First-principles data

- trigonal tungsten sulfoselenide in P-3m1, trigonal, two-dimensional (2D) nanosheet, 1 monolayer: optB88-vdW (remark: doubtful) electron affinity 3.55 eV
- Si3CO8 in C2, neutral H interstitial, 24-atom cell: PBE+D3(BJ) total spin moment per cell 1 μB, maximum atom-resolved spin moment 0.397 μB
- CsRbSiBrI5 in Imm2, (010) surface, 15.9 Å film: LDA electron affinity 5.53 eV
- w-boron nitride in P63mc, hexagonal: revPBE (remark: doubtful: it includes the strain energy of another functional's geometry) E_f -1.01 eV/atom; vs experiment: formation enthalpy -262 kJ/mol (w-BN (wurtzitic), 298 K, derived from measured w-BN to h-BN transformation enthalpy, differential scanning calorimetry)
- diopside (calcium magnesium metasilicate): LDA lattice parameter a 9.656 Å, cell parameter along the b axis 8.760 Å, lattice parameter c 5.203 Å, mass per unit volume 3.395 g/cc, avg. NN distance rNN 1.720 Å, β (conventional cell) 105.7 °; vs experiment: a = 9.743, b = 8.923, c = 5.251 Å (on the paper's own axes), density 3.28 g/cm³ (diopside, specific gravity)
- anatase titanium dioxide, (110) facet, 6.7 Å thin film: PBEsol E_vac − E_VBM 6.54 eV; vs experiment: TiO2 (anatase, I41/amd): ionisation energy 7.3 eV (valence band maximum relative to vacuum)
- β-quartz GeO2 in P6222: PBEsol average volume per atom 16.4 A^3/atom; vs experiment: GeO2 (P42/mnm): volume 9.20 Å³/atom (diffraction)
- ZnGa2S4, (101) film, about 9 Å thick (on the ordered crystal's own axes), with Te for the outermost S: PBEsol electron affinity 3.92 eV
- trigonal GaAlPSb in P3m1, trigonal, (11-20) facet, 4.1 Å thin film: LDA (remark: doubtful: it includes the strain energy of another functional's geometry) γ_surf 0.54 J/m2
- MgCdZn2O4 in Amm2, (010) surface, 7.9 Å film: PBEsol electron affinity 5.57 eV
- rh-indium(III) oxide, (0001) facet, 7.2 Å thin film: PBEsol avg. NN distance rNN 2.067 Å, vertical distance between the film's topmost and bottommost nuclei 4.906 Å, smallest interatomic separation 1.992 Å
- cubic Au3Cd in Pm-3m, cubic, neutral O interstitial, supercell of 32 atoms: PBE largest atomic shift in the host crystal 0.370 Å
- trigonal TiSSe in P3m1, trigonal, two-dimensional (2D) nanosheet, 2 ML: optB88-vdW vacuum work function 5.64 eV
- monoclinic arsenic tritelluride in C2/m, monoclinic, two-dimensional (2D) nanosheet, 1 monolayer: HSE06@PBE electron affinity 3.94 eV
- monoclinic SnGeSi4N8 in Pm, monoclinic: LDA computed maximum gap around the Fermi energy 2.722 eV, computed gap between the highest occupied and lowest unoccupied levels 2.722 eV
- WMo3S8 in Cm, sheet, 2 layers: HSE06@PBE electron affinity 3.83 eV
- PtPdSe3S in P21: rev-vdW-DF2 lattice parameter a 5.814 Å, cell parameter along the b axis 5.678 Å, lattice parameter c 7.906 Å
- KLiHfN2 in P-4m2: PBE lattice parameter a 3.774 Å, lattice parameter c 6.193 Å, mass per unit volume 4.755 g/cc, avg. NN distance rNN 2.252 Å, average distance between Hf and its 4 nearest neighbours 2.091 Å
- AgGaS2, (110) film, about 8 Å thick (on the ordered crystal's own axes), with Te for the outermost S: HSE06 electron affinity 3.54 eV
- cubic TaNiSi in F-43m, cubic, neutral vacant Si site, 24-atom supercell, elemental reference states: revPBE (remark: doubtful: it includes the strain energy of another functional's geometry) E_form 1.72 eV
- monoclinic NiCu5 in C2/m, monoclinic, (110) facet, 9.8 Å thin film: LDA vacuum work function 4.85 eV
- Sc5InN6 in P2/m, O substituting for N (site 1 of 4), 1 in 12: PBE+rVV10L computed maximum gap around the Fermi energy 0.644 eV, computed gap between the highest occupied and lowest unoccupied levels 0.000 eV
- cubic perovskite BTO: PBEsol aggregate compressional wave velocity VP 7.424 km/s, vt (polycrystal) 4.410 km/s, Debye temperature ΘD from the average sound velocity 621.9 K; vs experiment: BaTiO3 (P4mm): longitudinal speed of sound 5.5 km/s, transverse speed of sound 3.03 km/s (density 5.5 g/cm3)
- trigonal ordered Si0.5Ge0.25Sn0.25 in P3m1, trigonal, (11-20) facet, 8.2 Å slab, dangling bonds saturated with H: PBE electron affinity 3.39 eV
- orthorhombic PbGePBr in Pmn21, orthorhombic, two-dimensional (2D) nanosheet, 1 monolayer: LDA (remark: doubtful: it includes the strain energy of another functional's geometry) E_f -0.39 eV/atom
- trigonal ordered Sc0.5In0.5N in P3m1, trigonal: PET-OMAD-S (machine-learned potential) bulk modulus B 102 GPa
- trigonal antimony sulfide in P-3m1, trigonal, two-dimensional (2D) nanosheet, 1 monolayer: PBE+D3(BJ) electron affinity 5.08 eV
- BaMgC2O6 in R-3m, (11-20) surface, 7.5 Å film: PBE0@PBE E_vac − E_VBM 8.21 eV
- trigonal WMoS2Se2 in P3m1, trigonal, neutral vacant Mo site (next to 6 Se), supercell of 36 atoms: LDA computed gap between the highest occupied and lowest unoccupied levels 0.000 eV
- cubic cadmium selenide in F-43m, cubic, (110) facet, 6.6 Å thin film: PBEsol (remark: doubtful: it includes the strain energy of another functional's geometry) γ_surf 0.36 J/m2
- rhombohedral AlCu in R-3m, rhombohedral, (10-10) facet, 4.8 Å thin film: PBEsol density of states within about 0.2 eV of the Fermi energy 0.470 states/eV per atom
- ZnSiN2 in P3m1, (11-20) surface, 9.2 Å film: LDA (remark: doubtful: it includes the strain energy of another functional's geometry) γ_surf 1.52 J/m2